{"compound": "Au2Hg2Sc2TeS5", "space_group": "P1", "method": "DFT (PBEsol)", "bulk modulus B_0 [GPa]": 27}
{"compound": "Lu2Y2GaN5", "space_group": "R-3m", "method": "optB88-vdW", "remark": "doubtful: the cell isn't fully relaxed", "formation energy from the elements [eV per atom]": -1.65}
{"compound": "KBeBr3", "space_group": "Cmc21", "method": "GW (G0W0@HSE06)", "calculated energy band gap [eV]": 7.14}
{"compound": "Ti4CuInC2", "space_group": "P-6m2", "method": "SCAN", "formation energy from the elements [eV per atom]": -0.65}
{"compound": "MoN", "space_group": "P63/mmc", "system": "uniaxial strain ∥ [0001]: +1.5%", "method": "DFT (PBEsol)", "density of states within about 0.2 eV of the Fermi energy [states/eV per atom]": 0.383, "E_strain [meV per atom]": 4.887, "stress along the uniaxial loading direction (positive for tension) [GPa]": 10.48}
{"compound": "Cu3ZnAl2", "space_group": "P4/mmm", "method": "HISS", "density of states within about 0.2 eV of the Fermi energy [states/eV per atom]": 0.157}
{"compound": "InGa5N6", "space_group": "P31m", "method": "PET-OMAD-S (machine-learned potential)", "cell volume per atom [Å3/atom]": 12.0}
{"compound": "Ag2SiTe3", "space_group": "P21/c", "method": "hybrid DFT (HSE06)", "calculated smallest valence-to-conduction band gap at the same k-point [eV]": 1.362}
{"compound": "Pt3TeS5", "space_group": "Cm", "method": "rVV10", "density of states within about 0.2 eV of the Fermi energy [states/eV per atom]": 0.130, "Hill-averaged shear modulus G_H [GPa]": 32.29, "modulus of elasticity (Hill average) [GPa]": 79.75, "Hill-averaged Poisson ratio": 0.235}
{"compound": "Ru2PtNi", "space_group": "P4mm", "method": "hybrid DFT (HSE06)", "remark": "doubtful: it includes the strain energy of another functional's geometry", "formation energy from the elements [eV per atom]": 0.09}
{"compound": "TaCoIr2", "space_group": "I-4m2", "method": "PBEsol+SOC", "density of states within about 0.2 eV of the Fermi energy [states/eV per atom]": 0.908}
{"compound": "CsCl-type PdLi", "space_group": "Pm-3m", "measured": "volume 13.31 Å³/atom (diffraction)", "method": "WC", "cell volume per atom [Å3/atom]": 12.8}
{"compound": "Ti3TaZn2", "space_group": "P-3m1", "system": "in the unit cell of Ti3TaSn2", "method": "DFT (r2SCAN)", "ρ_0 × λ (∥ c) [10⁻¹⁶ Ω m²]": 12.80}
{"compound": "K2HgSnSe4", "space_group": "I-42m", "system": "at p = 2 GPa", "measured": "K2HgSnSe4 (I-42m) at ambient pressure: volume 28.27 Å³/atom (diffraction)", "method": "r²SCAN+SOC", "cell volume per atom [Å3/atom]": 26.9}
{"compound": "CaCrMnP2", "space_group": "I-4m2", "system": "-3% equibiaxial strain in (100)", "method": "DFT (r2SCAN)", "remark": "doubtful", "E_strain [meV per atom]": 11.73, "mean in-plane normal stress in the tension-positive convention [GPa]": -3.768}
{"compound": "Co5Al", "space_group": "Cmmm", "method": "EAM (force field)", "cell volume per atom [Å3/atom]": 12.0}
{"compound": "TaMo", "space_group": "Cmme", "method": "DFT (r2SCAN)", "resistivity ρ at 300 K [μΩ-cm]": 7.8}
{"compound": "rhombohedral perovskite LaAlO3", "system": "-3% equibiaxial strain in (0001)", "measured": "unstrained LaAlO3 (R-3c): refractive index 2 (single crystal, at 611 nm); unstrained LaAlO3 (perovskite, R-3c): electronic permittivity 4.51 (single crystal, FTIR reflectivity with factorized TO-LO fit)", "method": "r²SCAN+D3(BJ)-ATM", "lowest optical phonon frequency at Γ (imaginary shown as negative) [1/cm]": -91.79, "average ε_∞": 4.456, "mean long-wavelength refractive index": 2.111, "birefringence n_∥ − n_⊥ relative to the optic axis": -0.001}
{"compound": "CuNiGe4", "space_group": "R-3m", "method": "DFT (PBEsol)", "formation energy from the elements [eV per atom]": -0.07}
{"compound": "YScGa2N4", "space_group": "C2/m", "method": "DFT (r2SCAN)", "hole effective mass (harmonic mean over directions) [mₑ]": 0.543}
{"compound": "L12 Fe3Ga", "measured": "Fe3Ga (Fm-3m): ordered moment 1.5 μB (for Fe, 298 K, site A)", "method": "hybrid DFT (HSE06)", "density of states within about 0.2 eV of the Fermi energy [states/eV per atom]": 0.518, "spin polarization around the Fermi energy [%]": -50.94, "largest local magnetic moment (spin contribution) [μB]": 2.928}
{"compound": "Pb3Sn3S4Se2", "space_group": "P3m1", "system": "uniaxial strain ∥ [0001]: +1%", "method": "LAK", "remark": "doubtful: it relaxed to a cell whose proportions differ from the given one's by over 8%", "calculated energy band gap [eV]": 0.95}
{"compound": "SnWO5", "space_group": "Cm", "method": "hybrid DFT (HSE06)", "calculated smallest valence-to-conduction band gap at the same k-point [eV]": 2.505}
{"compound": "InAlP2", "space_group": "P-4m2", "system": "at 2 GPa", "method": "hybrid DFT (HSE06)", "volume strain ε_V [%]": -2.360}
{"compound": "Cu2Ga2STe3", "space_group": "C2", "method": "DFT (PBEsol)", "bulk modulus B_0 [GPa]": 62}
{"compound": "KScIn2Br6", "space_group": "R3", "method": "hybrid DFT (HSE06)", "calculated energy band gap [eV]": 3.68}
{"compound": "La6As2SbP3", "space_group": "C2/m", "method": "DFT (r2SCAN)", "formation energy from the elements [eV per atom]": -1.76}
{"compound": "Mo4S7Se", "space_group": "Cm", "method": "HSE06+D3(BJ)", "calculated smallest valence-to-conduction band gap at the same k-point [eV]": 1.944, "hole effective mass (harmonic mean over directions) [mₑ]": 0.634}
{"compound": "hexagonal NbB2", "system": "under biaxial strain of +1.6% in the (10-10) plane, other dimensions fixed", "measured": "unstrained NbB2 (AlB2 type, P6/mmm): band gap 0 eV (a metal, no gap)", "method": "hybrid DFT (HSE06)", "calculated energy band gap [eV]": 0.00}
{"compound": "Sc5Ga3N8", "space_group": "R-3m", "method": "hybrid DFT (HSE06)", "formation energy from the elements [eV per atom]": -1.31}
{"compound": "CdAl4As4S", "space_group": "R3m", "system": "+0.75% equibiaxial strain in (0001)", "method": "DFT (PBEsol)", "E_strain [meV per atom]": 1.098, "mean in-plane normal stress in the tension-positive convention [GPa]": 1.060}
{"compound": "Hf2TiSnS4Se4", "space_group": "C2/m", "method": "HSE06+D3(BJ)", "density of states within about 0.4 eV of the Fermi energy [states/eV per atom]": 0.075}